Calculated properties

Formula, Symmetry, Case, Method, Remark, Result, experimental value
Cd4AgAl3, P4/mmm, -, GGA-PBEsol, -, compression modulus 73 GPa, -
c-BN, -, "+2% (111) biaxial strain, out-of-plane dimension fixed", PBE0, -, calculated min. direct gap 10.87 eV, "BN (hexagonal (h-BN), P63/mmc): smallest direct gap = 6.45 eV (film, doped, 300 K, photocurrent excitation spectroscopy)"
Ni6PdPtSi4, "Pm, monoclinic", -, r²SCAN, -, mean density of states in a window of roughly ±0.4 eV centred on EF 0.337 states/eV per atom, -
BiO6Ru2, "P-31m, trigonal", biaxially strained by +2% in the (0001) plane, GGA-PBEsol, -, R(589 nm) 22.57 %; refractive index at 589 nm 2.600; Im(ñ) at 589 nm 0.686; refractive index at 193 nm 2.013; Im(ñ) at 193 nm 1.549, -
C6H6S6, "P21/c, monoclinic", uniaxially strained by +1.6% along [010], r2SCANh, -, calculated min. direct gap 3.390 eV, -
gamma-N, -, at p = 1 GPa, LDA, -, reciprocal of the direction-averaged inverse hole effective mass 4.419 m_0, -
Se7Si2Y2, "C2/m, monoclinic", -, r²SCAN, -, mass per unit volume 4.184 g/cm^3; mean nearest-neighbour distance 2.364 Å; cell length a 9.218 Å; b 11.26 Å; c-axis lattice parameter 6.152 Å; lattice angle β of the conventional cell 101.9 °, -
AuV, "P4/mmm, tetragonal", -, WC, -, ΔHf 0.0 eV atom⁻¹, -
CFeSi, "C2/m, monoclinic", (010)-layered antiferromagnetic order, HSE, -, net spin moment 0.0 μB per atom, -
Sc5GaN6, C2/m, +2% biaxial strain in the (001) plane, SCAN, doubtful, conduction-band effective mass 0.33 m_0, -
CdHf2Mo, P4/mmm, -, GGA-PBEsol, -, compression modulus 127 GPa, -
CdCuLaPd, "R3m, rhombohedral", -, r²SCAN, -, mean density of states in a window of roughly ±0.2 eV centred on EF 0.528 states/eV per atom; mean Fermi speed 5.314 10⁵ m/s, -
Co3Rh2, "Fmmm, orthorhombic", at p = 5 GPa, GGA-PBEsol, -, first-shell Co bond distance (max.) 3.028 Å; change in cell volume -1.982 %, -
Co5Fe4, "I4/mmm, tetragonal", -, PBEsol+DMFT, -, largest lasting magnetic moment of any d shell in the paramagnetic regime 2.231 μB; largest instantaneous d-shell magnetic moment 2.580 μB, -
Bi3S4, "R-3m, rhombohedral", -, rVV10, -, mean density of states in a window of roughly ±0.2 eV centred on EF 0.361 states/eV per atom; c11 59.92 GPa; c12 60.91 GPa; c13 28.82 GPa; c33 39.49 GPa; c44 19.22 GPa, -
Ba7Ga3O2, "Cmmm, orthorhombic", -, HSE, -, ΔHf -1.0 eV atom⁻¹, -
BeCdMg3SeTe4, "Cm, monoclinic", -, r²SCAN, without LO-TO splitting, maximum zone-center phonon frequency (no LO-TO splitting) 443 cm^-1, -
wurtz-kesterite Ag2FeS4Si, -, up-down-up-down spin configuration, GGA-PBEsol, -, mean density of states in a window of roughly ±0.4 eV centred on EF 0.337 states/eV per atom; maximum local spin moment 3.086 μB; energy difference E − E(ferromagnetic start) -8.751 meV per Fe atom, -
Cl6SiSr, "Fm-3m, cubic", -, HSE, -, conduction-band effective mass 0.47 m_0, -
Ge2MoTaTi2, "Pmc21, orthorhombic", -, PET-OMat-S (machine-learned potential), -, volume 16 Å³ per atom, -
Br4Cl2In2Pd, "I4/mmm, tetragonal", "[001] axis strained by -1.5%, remaining dimensions unchanged", r²SCAN, -, mean nearest-neighbour distance 2.662 Å; min. Cl–1NN distance 2.325 Å; first-shell Cl bond distance (max.) 2.325 Å, -
Mn3N, P6322, +0.8% biaxial strain in the (10-10) plane, HSE, -, net spin moment 2.5 μB per atom, -
C17H22B10, "P-1, triclinic", at p = 0.5 GPa, rVV10, doubtful, reciprocal of the direction-averaged inverse hole effective mass 3.861 m_0, -
ordered Cs0.25K0.25Na0.5CdP, "I4mm, tetragonal", fixed CsKNa2Mg4P4 cell, HSE, -, calculated min. direct gap 0.890 eV, -